Simulation summary

compound & space group & method & result & measured \\
\hline
rock-salt AlP & Fm-3m & r2SCAN meta-GGA & bulk modulus B 110 GPa & AlP (F-43m): bulk modulus = 95 GPa \\
WMoS2Se2 & P3m1 & vdW-DF2 & calculated E$_{g}$ (direct) 1.449 eV & WMoS2Se2 (alloy, P63/mmc): optical gap = 1.74 eV (nanostructure, UV-Vis absorbance) \\